First-principles data

compound  space group  case  observed  method  remark  result
Hf2Nb2CN3  Pmmm, No. 47  -  -  DFT-LDA  -  density of electronic states g(E) within roughly 0.2 eV on either side of the Fermi level 0.379 states/eV per atom
Ca4NSbTe  Cmcm, No. 63  -  -  r2SCAN+rVV10  -  theoretical direct band gap 1.312 eV
Ca2AuPd  P4/mmm  -  -  rev-vdW-DF2  -  V/N 23 Å³ per atom
tantalum ruthenium germanide TaRu3Ge2  P4/mmm, No. 123  +1.6% [001] uniaxial strain, lateral dimensions fixed  -  GGA-PBEsol  -  lowest zone-centre optic mode frequency (negative when imaginary) 79.74 cm-1
MgTiRuIr  F-43m  -  -  r2SCAN meta-GGA  -  V/N 15 Å³ per atom
aluminum vanadium oxide AlVO4  P2/c, No. 13  -  -  r2SCAN meta-GGA  doubtful  hole conductivity effective mass (directional harmonic mean) 1.043 m_0
rutile-type RuO2  -  -  -  DFT-LDA  -  ρ × λ parallel to the c axis 11.59 10⁻¹⁶ Ω m²
ZrSiO4  I4_1/amd, No. 141  (110) in-plane biaxial strain of +4.5%  unstrained ZrSiO4 (zircon, tetragonal, I41/amd): highest zone-centre phonon 1008 cm⁻¹ (Raman spectroscopy)  r2SCAN meta-GGA  without LO-TO splitting  highest phonon wavenumber at q = 0 (without LO–TO splitting) 943 cm-1
orthorhombic CrB  -  applied [001]–[010] shear of +2.25%  -  AM05  -  lowest zone-centre optic mode frequency (negative when imaginary) 286.2 cm-1
magnesium calcium sulfide MgCa2S3  Immm, No. 71  -  -  HSE06 hybrid DFT  -  theoretical E_g 3.7 eV
Be4SO3  Amm2  -2% biaxial strain in the (001) plane  -  optB86b-vdW  -  V/N 9 Å³ per atom
Y2SSe2  Immm  on the lattice of Sc2SSe2  -  HSE06 hybrid DFT  -  theoretical E_g 1.1 eV
ordered Hg0.25Zn0.75S0.75Se0.25  R3m, No. 160  -  -  BEEF-vdW  -  hole conductivity effective mass (directional harmonic mean) 0.310 m_0; VRH shear modulus G 23.74 GPa; VRH Young's modulus 62.47 GPa; C11 90.82 GPa; C12 38.50 GPa
cobalt aluminum indium germanide Co4AlIn2Ge  Pmmm, No. 47  (001) in-plane biaxial strain of +4.5%  -  r2SCAN meta-GGA  -  lattice constant a 3.137 Å; unit-cell edge length b 4.414 Å; cell parameter along the c axis 8.184 Å; mass density 8.281 g/cm³; average nearest-neighbor distance ⟨d_NN⟩ 2.545 Å; distance from cobalt to the closest atom in its first coordination shell 2.469 Å
ordered Hf0.5Zr0.5O2  P2/c, No. 13  -  -  HSEsol  -  theoretical direct band gap 5.757 eV
Ca2Fe4B4ON  Cmmm, No. 65  -  -  r2SCAN meta-GGA  -  theoretical E_g 0.0 eV